compound	symmetry	case	method	result	experimental value
cadmium dolomite (MgCdC2O6)	-	-	GGA-PBEsol	polycrystalline shear modulus in the Voigt-Reuss-Hill approximation 49.36 GPa; VRH-averaged elastic modulus E 128.7 GPa; Γ-point frequency of the computational cell's topmost phonon branch 1422 1/cm; excess enthalpy over a mechanical mixture of R-3c CdCO3 and R-3c MgCO3 -6.362 meV per atom; Voigt-Reuss-Hill Poisson ratio ν_VRH 0.303; longitudinal wave velocity of the polycrystalline aggregate 6.501 km/s	-
BaHgO2	R-3m	-	GGA-PBEsol	polycrystalline shear modulus in the Voigt-Reuss-Hill approximation 12.05 GPa; VRH-averaged elastic modulus E 33.57 GPa; C11 64.23 GPa; C12 31.37 GPa; C13 44.93 GPa	-
zinc-blende ZnSe	F-43m	biaxial ε∥ = +1%, (111) plane	GGA-PBEsol	polycrystalline shear modulus in the Voigt-Reuss-Hill approximation 28.68 GPa; VRH-averaged elastic modulus E 74.54 GPa; energy relative to the unstrained structure 1.335 meV per atom; Voigt-Reuss-Hill Poisson ratio ν_VRH 0.299; longitudinal wave velocity of the polycrystalline aggregate 4.348 km/s	unstrained ZnSe (F-43m): shear modulus 29.1 GPa, Young's modulus 67 GPa (polycrystal, standard CVD), Poisson's ratio 0.29, longitudinal speed of sound 4.37 km/s
GeC	R-3m	biaxial ε∥ = +1.2%, (0001) plane	GGA-PBEsol	polycrystalline shear modulus in the Voigt-Reuss-Hill approximation 129.2 GPa; VRH-averaged elastic modulus E 300.2 GPa; C11 350.6 GPa; C12 53.64 GPa; C13 30.62 GPa	-